Calculated properties

Ba6BiB3S12 [P2_1/c] / HSEsol / average volume per atom 24.8 Å³/atom; vs experiment: volume 25.68 Å³/atom (293 K, diffraction)